[r2SCAN+rVV10 shifted to the HSE06 gap] Sr2Br3Cl [C2/m]: direct absorption edge (α = 1 μm⁻¹) = 5.91 eV, theoretical optical absorption onset relative to Eg = 0.15 eV, direct absorption edge (α = 10 μm⁻¹) = 6.60 eV, direct contribution to the absorption coefficient at 589 nm = 0.00 per μm, ideal solar cell efficiency for a 0.5 μm thick absorber with direct absorption only = 0.0 %
[r2SCAN + SOC] triclinic C₁₆H₁₉BrO₃ [P1̄]: r2SCAN+SOC band gap = 3.63 eV
[DFT (r2SCAN)] CaNb2Ru3 [P4/mmm]: interband imaginary permittivity ε″ at 0.5 eV = 52, interband imaginary permittivity ε″ at 0.75 eV = 45, interband imaginary permittivity ε″ at 1 eV = 43, interband imaginary permittivity ε″ at 1.25 eV = 36, interband imaginary permittivity ε″ at 1.5 eV = 36, interband imaginary permittivity ε″ at 2 eV = 28
[DFT (r2SCAN)] hexagonal NiPY [P6₃/mmc]: heat of formation = -1.33 eV atom⁻¹
[r2SCAN+rVV10] monoclinic Br₆TcTl [C2/m]: electron effective mass me* at 11° to [101] = 0.32 m0, electron effective mass me* at 10° to [101̄] = 0.68 m0, electron effective mass me* along the b direction = 3.0 m0
[DFT (r2SCAN)] tetragonal Au₂Lu₂Sn [P4₂/mnm]: density of states at the Fermi level = 0.26 per eV per atom
[DFT (r2SCAN)] Fr2NaAu2 [C2/c]: average volume per atom = 39.5 A^3/atom
[DFT (r2SCAN)] trigonal F₂K₃NaO₆P₂ [P3̄m1]: average Bader volume of K = 19.1 Å³, average Bader volume of Na = 8.2 Å³, average Bader volume of P = 2.9 Å³, average Bader volume of O = 17.5 Å³, average Bader volume of F = 16.3 Å³
[DFT (r2SCAN)] rhombohedral O₈Rb₂Se₂Sr [R3̄m]: 4p-projected electron count per Rb site in the occupied bands = 6.0, rubidium 4p band centre (filled states only, valence band top at zero) = -7.93 eV, 4p-projected electron count per Se site in the occupied bands = 1.4, selenium 4p band centre (filled states only, valence band top at zero) = -4.75 eV, 2p-projected electron count per O site in the occupied bands = 5.0, oxygen 2p band centre (filled states only, valence band top at zero) = -1.71 eV
[DFT (r2SCAN)] tetragonal AlAu₂BaZn [I4̄m2]: G = 14.9 GPa, tensile modulus = 41.3 GPa, Poisson's coefficient ν = 0.38, crystal density = 8.98 g/cm3, bulk modulus = 58.2 GPa, Ranganathan–Ostoja-Starzewski anisotropy index = 2.4
[DFT (r2SCAN)] orthorhombic LaMg₄Ru [Pmma]: average Bader volume of La = 28.6 Å³, average Bader volume of Mg = 14.1 Å³, average Bader volume of Ru = 53.7 Å³
[r2SCAN+rVV10] rhombohedral CsPt₂Se₃ [R3̄m]: me* = 0.42 m0
[hybrid DFT (HSE06)] cubic Br₆Cs₂LiSb [Fm3̄m]: theoretical electronic band gap = 2.99 eV
[r2SCAN+rVV10] hexagonal Bi₃CuTb₅ [P6̄2m] (remark: metallic, and in good metals electrons carry most of the heat): B/G = 2.27, longitudinal sound velocity vL = 3.24 km s⁻¹, transverse sound velocity = 1.71 km s⁻¹, Debye sound velocity vD = 1.91 km s⁻¹, Debye temperature = 191 K, amorphous limit of the lattice thermal conductivity = 0.42 W/(m·K)
[DFT (r2SCAN)] tetragonal InLa₂Ni [P4/mmm]: minimum lanthanum–nickel bond distance d_min = 3.05 Å, minimum lanthanum–indium bond distance d_min = 3.48 Å
[r2SCAN+rVV10] triclinic C₉H₁₀N₄S₂ [P1̄]: G = 4.9 GPa, tensile modulus = 12.9 GPa, Poisson's coefficient ν = 0.31, crystal density = 1.54 g/cm3, bulk modulus = 10.8 GPa, Ranganathan–Ostoja-Starzewski anisotropy index = 3.2
[DFT (r2SCAN)] HfZrRu [I4mm]: intraband plasma frequency = 4.45 eV, root mean square (RMS) electron velocity on the Fermi surface = 3.95 ×10⁵ m/s, ρλ = 10.5 ×10⁻¹⁶ Ω m², lowest plasma frequency ωp = 3.04 eV, largest principal plasma frequency = 5.00 eV, ρ0λ along the best axis = 8.36 ×10⁻¹⁶ Ω m²
[r2SCAN shifted to the HSE06 gap] tetragonal BaFO₂Sc [P4/mmm]: n(E ⊥ c) at 589 nm = 1.95, nc(589 nm) = 1.85
[r2SCAN+rVV10] KCuMnTe3 [P21/m]: magnitude of ms(Mn) with SOC = 3.81 Bohr magnetons, net spin moment μS from a spin-orbit calculation = 3.30 μB per formula unit
[DFT (r2SCAN)] Ni4PdIn [F-43m]: net magnetization = 0.26 T, spin polarization ratio at the Fermi level = -42 %
[DFT (r2SCAN)] hexagonal GaSn₃Ti₅ [P6₃/mcm]: average Bader volume of Ti = 12.3 Å³, average Bader volume of Ga = 19.3 Å³, average Bader volume of Sn = 27.3 Å³
[r2SCAN+U] triclinic CoCsF₄ [P1̄]: average volume per atom = 17.8 A^3/atom; vs lab value: CoCsF4 (I-4c2): volume = 16.57 Å³/atom (diffraction)
[DFT (r2SCAN)] tetragonal Al₂RhZn [I4̄m2]: wavelength of the reflectance dip = 390 nm, reflectance R(λ_dip) = 41 %
[r2SCAN+rVV10 shifted to the HSE06 gap] tetragonal AlBiCl₄Te [I4̄]: n(E ⊥ c) at 589 nm = 2.32, nc(589 nm) = 2.35